Simulation summary

PBE gives Lu2InGaO6 (P-6m2) (remark: doubtful: it includes the strain energy of another functional's geometry) a formation energy from the elements of -2.7 eV/atom.
PET-OMat-S (machine-learned potential) predicts that ordered Zr<sub>0.75</sub>Ti<sub>0.25</sub>N (R-3m, no. 166) (strained +3.6% in shear between [1-100] and [0001]) has an E<sub>strained</sub> − E<sub>unstrained</sub> of 7.381 meV per atom and a shear stress τ of 5.657 GPa.
HSE06@PBE gives magnesite (magnesium carbonate) a computed energy band gap of 7.2 eV.
PBEsol gives ordered Mg<sub>0.5</sub>Zn<sub>0.5</sub>O (Pmc2<sub>1</sub>, no. 26) (strained +3% in shear between [001] and [100]) a computed minimum direct band gap of 1.978 eV. As measured, Mg0.5Zn0.5O (alloy, P63mc) has a band gap of 4.5 eV (film).
r2SCAN+SOC predicts that PbHfBa<sub>2</sub>O<sub>6</sub> (P4/mmm, no. 123) has a computed energy band gap of 0.8 eV.
PBEsol predicts that Zr<sub>2</sub>GeSiO<sub>8</sub> (P3, no. 143) has an a-axis length of 5.861 Å, a c-axis length of 9.675 Å, a mass density of 2.372 g/cm³, an average nearest-neighbor distance of 1.728 Å, a min. Ge–1NN distance of 1.741 Å and a longest Ge–X distance (X = first-shell neighbor) of 1.742 Å.
SevenNet-0 (machine-learned potential) gives Ru<sub>2</sub>TaTi (Fm-3m, no. 225) (pressure: 3 GPa) a wavenumber of the lowest-lying optical phonon at the Brillouin zone centre (negative if imaginary) of 77.42 1/cm.
PET-OMat-S (machine-learned potential) predicts that ordered In<sub>0.25</sub>Ga<sub>0.75</sub>Sb (R3m, no. 160) (pressure: 8 GPa) has a wavenumber of the lowest-lying optical phonon at the Brillouin zone centre (negative if imaginary) of 11.17 1/cm.
MACE-MPA-0 (machine-learned potential) gives ordered Hf<sub>0.5</sub>Zr<sub>0.5</sub>N (P-6m2, no. 187) a formation energy from the elements of -1.7 eV/atom.
MACE-MPA-0 (machine-learned potential) predicts that NaCl-type lanthanum arsenide has a V/N of 30 Å³/atom. When it is measured, the volume is 28.72 Å³/atom (diffraction).
PBE predicts that Fe<sub>4</sub>C (P-43m, no. 215) has a formation energy from the elements of 0.5 eV/atom.
PBEsol predicts that AlGa<sub>3</sub>As<sub>3</sub>Sb (Cm, no. 8) (strained +5.4% in shear between [010] and [100]) has an average nearest-neighbor distance of 2.469 Å and a min. As–1NN distance of 2.433 Å.